First-principles data

We ran PBEsol on monoclinic NbTe<sub>2</sub> (space group C2/m, monoclinic) (+4.5% biaxial strain parallel to (010)) and found that its volume per atom is 27 A^3/atom. Measurements on unstrained NbTe2 (C2/m) find a volume of 26.20 Å³/atom (diffraction).
When orthorhombic Cd1 Pb3 S3 Se1 (space group Pmmm, orthorhombic) is calculated with PET-MAD-S 1.6 (machine-learned potential), the volume per atom is 26 A^3/atom.
We ran PBEsol on rhombohedral Al3 O7 Sb1 (space group R3m, rhombohedral) and found that its volume per atom is 11 A^3/atom.
When cubic Fe (space group Fm-3m, cubic) is calculated with PBEsol, the transverse elastic wave velocity in the polycrystal is 4.485 km/s and the θ<sub>D</sub> from elastic constants is 689.8 K. Experimentally, Fe (Im-3m) has a Debye temperature of 470 K (compiled low-temperature limit). Experimentally, Fe (α, Im-3m) has a transverse speed of sound of 3.24 km/s (298 K).
When hexagonal Ca1 Ge2 Rh3 (space group P6/mmm, hexagonal) is calculated with LDA, the theoretical band gap is 0.0 eV.
When tetragonal Br1 Ca2 Fe1 O3 (space group P4/nmm, tetragonal) is calculated with HSE06+D3(BJ) (remark: not the ground state; doubtful), the theoretical band gap is 1.3 eV.
We ran r2SCAN on MgAgAs-type TiPtGe (uniaxial strain ε = +1.5% along [110]) and found that its hole effective mass (harmonic mean over directions) is 0.613 m₀, its ΔE vs. the undeformed cell is 2.303 meV per atom and its σ<sub>uniaxial</sub> (tensile > 0) is 2.833 GPa.
We ran MACE-MPA-0 (machine-learned potential) on trigonal Cd1 O6 Si2 Zn1 (space group P3m1, trigonal) and found that its E<sub>form</sub> is -1.7 eV/atom.